DFT results

Compound, Symmetry, Case, Method, Remark, Result, experimental value
SiCO4, C2221, -, DFT (PBE), doubtful: it includes the strain energy of another functional's geometry, formation energy referenced to the P41212 phases of SiO2 and CO2 14.66 meV per atom, -
palladium nickel silicide PdNiSi2, "Pmn2_1, orthorhombic", "neutral V_Si (site 2 of 2), 32-atom supercell", vdW-DF, -, density of states within about 0.4 eV of the Fermi energy 0.277 states/eV per atom, -
sodium lithium rhodium oxide Na2LiRh3O6, "C2/m, monoclinic", "(010) surface plane, 4.7 Å thick film", DFT (PBE), -, vacuum work function 3.6 eV, -
C3Ge3Si4Sn2, "P3m1, trigonal", "N_C (site 2 of 3), 11.1% N-doped", r2SCAN meta-GGA, -, lattice constant a 3.671 Å; unit-cell parameter c 18.10 Å; average distance from the impurity site to its closest neighbour 1.838 Å; relative change in volume per atom 0.383 %, -
orthorhombic stannous selenide, "Pnma, orthorhombic", "2D sheet, 1 monolayer", HSEsol, -, E_vac − E_CBM 3.3 eV, "SnSe (orthorhombic (GeS-type, Pnma)): electron affinity = 4.03 eV ((100) face, photoemission plus optical absorption)"
cadmium mercury sulfide CdHg4S5, "I-4m2, tetragonal", -, Stillinger-Weber (force field), -, cell volume per atom 25 Å3/atom, -
paraelectric antimony sulphoiodide, "Pnma, orthorhombic", "Te_I, on 1 of 8 sublattice sites", DFT-LDA, doubtful: it includes the strain energy of another functional's geometry, substitution energy E_sub 2.0 eV, -
HfZrO4, P21/m, "(010) surface, 5.4 Å film", CHGNet 0.3.0+D3(BJ) (machine-learned potential), -, surface energy γ 1.7 J/m^2, -
lithium niobium sulfide Li3NbS4, "P-43m, cubic", -, DFT (PBE), -, calculated energy band gap 2.8 eV, -
calcium cadmium bismuth fluoride CaCdBiF, "P4/nmm, tetragonal", -, r2SCAN meta-GGA, -, lattice constant a 4.384 Å; unit-cell parameter c 9.475 Å, -
CrI2, Cmc21, "sheet, 1 layer", DFT-LDA, doubtful: it relaxed to a cell whose proportions differ from the given one's by over 8%, formation energy from the elements -0.5 eV/atom, -
AlCInO, "P3m1, trigonal", -, MACE-MPA-0 (machine-learned potential), -, frequency of the lowest Γ-point optical mode (negative values denote imaginary frequencies) 118.4 cm^-1, -
CdS2SeZn2 (100), "I-4m2, tetragonal", 4.0 Å thick film, r2SCAN meta-GGA, -, ⟨d_NN⟩ 2.317 Å; film thickness t from the outermost nuclear positions 3.256 Å; shortest interatomic contact 2.240 Å, -
Hf2CN, P4/mmm, "(110) surface, 6.8 Å film", DFT (PBEsol), -, surface energy γ 1.8 J/m^2, -
δ′-Ti2N, I41/amd, "(001) surface, 11.1 Å film", BLYP, doubtful: it includes the strain energy of another functional's geometry, surface energy γ 1.5 J/m^2, -
WNi4, I4/m, -, DFT (PBEsol), -, lattice constant a 5.667 Å; unit-cell parameter c 3.510 Å; crystallographic density D_x 12.33 g/cm^3; ⟨d_NN⟩ 2.503 Å; shortest interatomic contact 2.501 Å, "a = 5.73, c = 3.55 Å (body-centred tetragonal)"
AsIn3Sb2 (010), "Imm2, orthorhombic", 20.7 Å thick film, DFT (PBE), -, E_vac − E_VBM 4.6 eV, -
cobalt zirconium silicide Co2ZrSi2, "I4/mmm, tetragonal", "(100) surface plane, 7.4 Å thick film", vdW-DF2, -, density of states within about 0.2 eV of the Fermi energy 1.005 states/eV per atom, -
rutile chromium(IV) oxide (100), -, 8.8 Å thick film, DFT (PBE), -, total magnetic moment per atom 0.7 μB/atom, -
GePbCSn, P3m1, "(11-20) surface, 4.0 Å film", PET-OMAD-S (machine-learned potential), doubtful, surface energy γ 0.5 J/m^2, -
CO6Si2, "C2, monoclinic", "N_C, on 1 of 6 sublattice sites", DFT (PBEsol), -, lattice constant a 7.670 Å; b-axis length 4.854 Å; unit-cell parameter c 5.054 Å; average distance from the dopant site to its 4 nearest neighbors 1.546 Å; relative change in volume per atom 1.262 %, -
NbMoAl10 intermetallic, "P312, trigonal", -, DFT (PBE), doubtful, density of states within about 0.4 eV of the Fermi energy 0.315 states/eV per atom, -
WS2, P63/mmc, "sheet, 4 layers", PBE+D3(BJ), -, directionally averaged hole effective mass (harmonic mean) 0.631 m₀, -
InGa, Pm-3m, "Zn substituting for Ga, 1 in 16", DFT-LDA, doubtful: it includes the strain energy of another functional's geometry, substitution energy E_sub 0.1 eV, -
Ga4SSe3, -, "neutral Se_Ga (site 4 of 4) in a sheet, 32-atom supercell", HSE06@PBE, doubtful, E_vac − E_CBM 5.2 eV, -
magnesium zinc oxide MgZnO2, "R-3m, rhombohedral", "(11-20) surface plane, 4.5 Å thick film", PW91, -, E_vac − E_CBM 3.8 eV, -
hafnium titanate (HfTiO4), "Pmc2_1, orthorhombic", -, DFT (PBEsol), -, compression modulus 46 GPa, "HfTiO4 (columbite-type (alpha-PbO2), disordered cations, Pbcn): bulk modulus = 147 GPa (ceramic, 300 K, high-pressure x-ray diffraction)"
scandium indium nitride ScInN2, "P4/mmm, tetragonal", "Co_In, on 1 of 8 sublattice sites", PET-OMat-S (machine-learned potential), -, substitution energy E_sub 0.9 eV, -
α-quartz germanium(IV) oxide, -, -, DFT (PBE), -, cell volume per atom 14 Å3/atom, "volume = 13.54 Å³/atom (298 K, diffraction)"
yttrium cobalt silver antimonide Y2CoAgSb2, "R3m, rhombohedral", "Pt_Ag, on 1 of 4 sublattice sites", PET-OMAD-S (machine-learned potential), -, substitution energy E_sub -1.6 eV, -
Ge5Si3Sn2, "Cm, monoclinic", -, DFT-LDA, -, calculated largest energy gap near the Fermi level 0.220 eV; calculated HOMO-LUMO gap 0.220 eV, -
rock-salt NbC, Fm-3m, -, DFT (PBE), -, density of states within about 0.2 eV of the Fermi energy 0.372 states/eV per atom; mean Fermi speed 7.988 10⁵ m/s, -